{"compound": "ordered Hf0.5Ti2.5Zn2", "space_group": "P4/mmm", "method": "r²SCAN", "volume [Å³/atom]": 16.2}
{"compound": "C5H6CdCl3N3O2", "space_group": "C2/c", "expt.": "volume = 13.59 Å³/atom (150 K, diffraction)", "method": "r²SCAN+rVV10", "volume [Å³/atom]": 12.9}
{"compound": "Y4CoInGe4", "space_group": "C2/m", "method": "r²SCAN", "volume [Å³/atom]": 21.1}
{"compound": "Sr2AcRuO6", "space_group": "P2_1/c", "method": "r²SCAN", "volume [Å³/atom]": 15.2}
{"compound": "Rb4InSbBr12", "space_group": "P4/mmm", "method": "r²SCAN+rVV10", "volume [Å³/atom]": 33.0}
{"compound": "Ca2PbCl6", "space_group": "P-31m", "method": "r²SCAN+rVV10", "volume [Å³/atom]": 28.7}
{"compound": "Ba3Ga2Sb4", "space_group": "C2/c", "method": "r²SCAN+rVV10", "volume [Å³/atom]": 35.7}
{"compound": "Ac2SbH3", "space_group": "C2/m", "method": "r²SCAN", "volume [Å³/atom]": 21.2}
{"compound": "Sr2Ga", "space_group": "C2/m", "method": "r²SCAN+rVV10", "volume [Å³/atom]": 39.4}
{"compound": "KAu(IO3)4", "space_group": "C2", "method": "r²SCAN", "volume [Å³/atom]": 16.3}
{"compound": "Mg2Sc3VS8", "space_group": "R-3m", "method": "r²SCAN", "volume [Å³/atom]": 21.0}
{"compound": "Sc3Ni2IrAl3", "space_group": "P-62m", "method": "r²SCAN", "volume [Å³/atom]": 16.4}